At the r2SCAN meta-GGA level, SnAmRa2O6 (space group Fm-3m, no. 225) shows an energy above hull of 0.0 meV/atom, a cohesive energy of 5.27 eV/atom, a density of 9.47 g/cm³ and a formation energy with spin-orbit coupling of -2.751 eV/atom. At the r2SCAN meta-GGA level, ordered SrCu2Sb1.5As0.5 (space group P-4m2, no. 115) shows an absorption of a small sphere in water (400 to 700 nm) of 13 μm²/μm³ and an absorption of a small sphere in water (700 to 1350 nm) of 11 μm²/μm³. At the r2SCAN meta-GGA level, Ga9Ru5Sm2 (space group I4/mmm, no. 139) shows a states at the Fermi level per eV per atom of its element (Sm 5d) of 0.17, a states at the Fermi level per eV per atom of its element (Ru 4d) of 0.37, a states at the Fermi level per eV per atom of its element (Ga 4s) of 0.008 and a states at the Fermi level per eV per atom of its element (Ga 4p) of 0.082. At the HSE06 hybrid DFT level, SnAl2FeO6 (space group P1, no. 1) shows a sizes of the largest moments within atomic spheres (Fe) of 3.41 μB. At the r2SCAN meta-GGA level, Zn5NbTi6 (space group Cmmm, no. 65) shows an elastic constant (C11) of 222 GPa, an elastic constant (C12) of 41.3 GPa, an elastic constant (C13) of 110 GPa, an elastic constant (C22) of 220 GPa, an elastic constant (C23) of 101 GPa and an elastic constant (C33) of 149 GPa. According to r2SCAN meta-GGA, AlIrRuHf (space group F-43m, no. 216) has a mean Bader basin volume (Hf) of 11.4 Å³, a mean Bader basin volume (Ru) of 19.6 Å³, a mean Bader basin volume (Ir) of 24.0 Å³ and a mean Bader basin volume (Al) of 5.9 Å³. At the r2SCAN+U+rVV10 level, HfCoF6 (space group C2/m, no. 12) shows a mean Bader charge (Co) of 1.58 e, a mean Bader charge (Hf) of 2.93 e and a mean Bader charge (F) of -0.75 e. At the r2SCAN meta-GGA level, Co2Ni3Ir (space group Cmmm) shows a resistivity times mean free path along worst axis of 12.2 ×10⁻¹⁶ Ω m² and a spin polarisation of current of 47 %. According to HSE06 hybrid DFT, ordered KI0.5Br0.5 (space group R-3m, no. 166) has a calculated least direct gap of 4.92 eV, a calculated band gap with spin-orbit coupling of 4.59 eV and a calculated least direct gap with spin-orbit coupling of 4.59 eV. According to r2SCAN meta-GGA, Al10Mn2Sc (space group Cmcm, no. 63) has a log moment slope with log volume of 2.34 and a hydrostatic bulk modulus of 92.6 GPa. At the r2SCAN meta-GGA level, Ti6Sn2As (space group P-62m) shows a permittivity at 633 nm (ε1) of -1.4 and a permittivity at 633 nm (ε2) of 14. At the r2SCAN shifted to the HSE06 gap level, B2 NaCl (space group Pm-3m) shows a refractive index at long wavelengths of 1.64, an electronic permittivity of 2.71, a refractive index at 589 nm of 1.67, a Abbe number of 45, an onset of direct absorption at 1 per μm of 5.99 eV and a calculated onset above band gap of 0.57 eV. When NaCl (Fm-3m) is measured, the refractive index is 1.542 (powder, at 589 nm, grain immersion in white light). When NaCl (phase not stated) is measured, the electronic permittivity is 2.34 (4 K).